{"compound": "double perovskite Ba2CdTeO6", "method": "r2SCAN meta-GGA", "computed band gap [eV]": 1.86, "measured": "Ba2CdTeO6 (I4/m): band gap = 3.3 eV (powder, diffuse reflectance)"}
{"compound": "RbBaBi", "space_group": "Pnma", "method": "HSE06 hybrid DFT", "computed band gap [eV]": 1.12}
{"compound": "rhombohedral In3OBr", "space_group": "#160", "method": "r2SCAN meta-GGA", "computed band gap [eV]": 1.20}
{"compound": "orthorhombic PrRe2C2", "space_group": "#70", "method": "r2SCAN meta-GGA", "remark": "4f levels left out", "computed band gap [eV]": 0.00}
{"compound": "monoclinic Li3MgTaO5", "space_group": "#8", "method": "GW (G0W0 from r²SCAN)", "computed band gap [eV]": 6.34}
{"compound": "trigonal ThAu2P2", "space_group": "#164", "method": "HSE06 hybrid DFT", "computed band gap [eV]": 0.46}
{"compound": "orthorhombic NaBaCuO3", "space_group": "#63", "method": "HSE06 hybrid DFT", "computed band gap [eV]": 1.71}
{"compound": "rhombohedral La3GaN", "space_group": "#167", "method": "r2SCAN meta-GGA", "computed band gap [eV]": 0.00}